1. In3SbSe2 [I4/mmm], +0.8% uniaxial strain along [110]: MACE-MPA-0 (machine-learned potential) V/N 27.0 Å³ per atom
2. MgZn2S3 [P3m1], pressure: 0.5 GPa: r2SCAN-L calculated minimum direct band gap 2.667 eV
3. Ir5Al4Ge [P4/mmm]: HISS (remark: doubtful) electronic DOS in a window of about ±0.2 eV centered on the Fermi energy 0.178 states/eV per atom
4. AlIrF6 [R-3]: DFT (PBEsol) Debye temperature (elastic) 377.6 K
5. In4NP2As [P-4m2]: r2SCAN meta-GGA formation energy per atom -0.20 eV atom⁻¹
6. SrCdO2 [Pnma], using the SrZnO2 cell parameters: r2SCAN+D3(BJ)-ATM calculated minimum direct band gap 1.485 eV
7. FeCoAl2 [Fm-3m]: PBEsol+DMFT calculated bandgap 0.00 eV
8. Cd2InBiO6 [R3]: PBE0+SOC calculated bandgap 2.17 eV
9. WMoS2Se2 [P-6m2]: HSE06+D3(BJ) calculated bandgap 1.22 eV [observed: WMoS2Se2 (alloy, P63/mmc): optical gap = 1.74 eV (nanostructure, UV-Vis absorbance)]
10. Ni6Zn2N [P4/mmm]: HSE06 hybrid DFT electronic DOS in a window of about ±0.2 eV centered on the Fermi energy 0.341 states/eV per atom
11. Mg2NbPd3 [P4/mmm]: DFT (PBEsol) (remark: without LO-TO splitting) top zone-centre optical mode 292 cm-1
12. Ga2NP [P3m1], -1.2% biaxial strain in the (10-10) plane: DFT (PBEsol) (remark: doubtful: the average over energy may be far from the value at the Fermi level itself, and can even change the other way) electronic DOS in a window of about ±0.2 eV centered on the Fermi energy 0.075 states/eV per atom